DFT results

We ran MACE-MPA-0 (machine-learned potential) on a two-dimensional crystal of AsSbSeTe2 (remark: without LO-TO splitting) and found that its highest Γ-point phonon frequency is 205 1/cm.
When MgZnSe2 (P3m1) is calculated with PBE (remark: without LO-TO splitting), the highest Γ-point phonon frequency is 313 1/cm.
We ran Stillinger-Weber (force field) on ordered HgS0.5Se0.5 (R3m) (remark: without LO-TO splitting) and found that its highest Γ-point phonon frequency is 339 1/cm.
When SnWO5 (Pm) is calculated with PET-OMAD-S (machine-learned potential) (remark: without LO-TO splitting), the highest Γ-point phonon frequency is 873 1/cm.
We ran PET-OMat-S (machine-learned potential) on rocksalt PbSe (biaxially strained by +1.6% in the (001) plane) (remark: without LO-TO splitting) and found that its highest Γ-point phonon frequency is 29 1/cm. When unstrained PbSe (Fm-3m) is measured, the zone-centre TO phonon is 44 cm⁻¹ (300 K).
When rocksalt LiCl (Fm-3m) (biaxially strained by -2% in the (001) plane) is calculated with PBE+D3(BJ) (remark: without LO-TO splitting), the highest Γ-point phonon frequency is 274 1/cm. As measured, LiCl (Fm-3m) has a highest zone-centre phonon of 201 cm⁻¹ (film, far-infrared transmission).
When a two-dimensional crystal of MoSSe (+3.6% uniaxial strain along the shortest lattice vector, other dimensions fixed) is calculated with Stillinger-Weber (force field) (remark: without LO-TO splitting), the highest Γ-point phonon frequency is 489 1/cm.
We ran PBEsol on double perovskite Ba2MgWO6 (biaxially strained by -1.6% in the (001) plane) (remark: without LO-TO splitting) and found that its highest Γ-point phonon frequency is 827 1/cm. Experimentally, unstrained Ba2MgWO6 (ordered perovskite, Fm-3m) has a highest zone-centre phonon of 817 cm⁻¹ (nu1 mode of WO6 octahedron, Raman).
When RuPdZnPb (P4mm) ((001) biaxial strain, ε_∥ = +1.6%, ε_⊥ = 0) is calculated with PET-MAD-S 1.6 (machine-learned potential) (remark: without LO-TO splitting), the highest Γ-point phonon frequency is 178 1/cm.
We ran PET-OMat-S (machine-learned potential) on Mn3PtPdNi (Pmm2) (remark: not the ground state; without LO-TO splitting) and found that its highest Γ-point phonon frequency is 250 1/cm.
When ordered CuAl0.5In0.5Te2 (I-4) is calculated with PET-OMat-S (machine-learned potential) (remark: without LO-TO splitting), the highest Γ-point phonon frequency is 286 1/cm.
We ran LDA on beta-SnSe (Cmcm) (remark: without LO-TO splitting) and found that its highest Γ-point phonon frequency is 168 1/cm.
We ran PBE on CuAu-ordered AlGaAs2 (P-4m2) (+1.5% biaxial strain in the (110) plane) (remark: without LO-TO splitting) and found that its highest Γ-point phonon frequency is 353 1/cm.
When Ta4MoC5 (C2/m) is calculated with PET-OMAD-S (machine-learned potential) (remark: without LO-TO splitting), the highest Γ-point phonon frequency is 702 1/cm.
We ran MACE-MPA-0 (machine-learned potential) on AgSrLaTeO6 (F-43m) (remark: without LO-TO splitting) and found that its highest Γ-point phonon frequency is 667 1/cm.
We ran PBE on Pb2ZrSnO6 (P4/mmm) (remark: without LO-TO splitting) and found that its highest Γ-point phonon frequency is 706 1/cm.
When LuYAl2O6 (Imm2) (using the LaYAl2O6 cell parameters) is calculated with r2SCAN (remark: without LO-TO splitting), the highest Γ-point phonon frequency is 714 1/cm.
We ran PET-OMat-S (machine-learned potential) on Hf2WRuN4 (Pmmm) (remark: without LO-TO splitting) and found that its highest Γ-point phonon frequency is 591 1/cm.
We ran PBEsol on ordered Cs2Hf0.5Ti0.5Cl6 (R-3m) (remark: without LO-TO splitting) and found that its highest Γ-point phonon frequency is 363 1/cm.
When ordered SrZr0.5Ti0.5O3 (Amm2) is calculated with rigid-ion Morse (force field) (remark: doubtful; without LO-TO splitting), the highest Γ-point phonon frequency is 963 1/cm.
We ran rVV10 on BiTeBr (Pnma) (remark: without LO-TO splitting) and found that its highest Γ-point phonon frequency is 144 1/cm. Experimentally, BiTeBr (ambient-pressure layered phase, BiTeI type, P3m1) has a highest zone-centre phonon of 152 cm⁻¹ (single crystal, 300 K, Raman spectroscopy).
When PbSiAs2 (R3m) (biaxially strained by +0.75% in the (0001) plane) is calculated with PBE+D3(BJ) (remark: without LO-TO splitting), the highest Γ-point phonon frequency is 429 1/cm.
We ran PBE on GeSi5 (P3m1) (external pressure of 3 GPa) (remark: without LO-TO splitting) and found that its highest Γ-point phonon frequency is 509 1/cm.
We ran PBE on CoB (Cmcm) (remark: without LO-TO splitting) and found that its highest Γ-point phonon frequency is 683 1/cm.
When a sheet of WMoS4 (+3% uniaxial strain in its plane, at right angles to a shortest lattice vector, other dimensions held) is calculated with Stillinger-Weber (force field) (remark: without LO-TO splitting), the highest Γ-point phonon frequency is 498 1/cm.
When La2CuS4 (I4/mmm) is calculated with SevenNet-0 (machine-learned potential) (remark: without LO-TO splitting), the highest Γ-point phonon frequency is 413 1/cm.
When ordered HgSe0.4Te0.6 (R3m) (biaxially strained by +2% in the (001) plane) is calculated with SevenNet-l3i5 (machine-learned potential) (remark: without LO-TO splitting), the highest Γ-point phonon frequency is 147 1/cm.
We ran SevenNet-0 (machine-learned potential) on RuNiSn8 (I-4c2) (remark: without LO-TO splitting) and found that its highest Γ-point phonon frequency is 158 1/cm.
When α-Ti (P63/mmc) is calculated with EAM (force field) (remark: without LO-TO splitting), the highest Γ-point phonon frequency is 288 1/cm.
We ran PBEsol on ordered Ge0.2Si0.8C (P3m1) (remark: without LO-TO splitting) and found that its highest Γ-point phonon frequency is 910 1/cm.
We ran MACE-MPA-0 (machine-learned potential) on FeCoSn2 (P6/mmm) (remark: without LO-TO splitting) and found that its highest Γ-point phonon frequency is 233 1/cm.
We ran MACE-MPA-0 (machine-learned potential) on ordered Cd0.2Zn0.8S (I-4m2) (remark: without LO-TO splitting) and found that its highest Γ-point phonon frequency is 308 1/cm.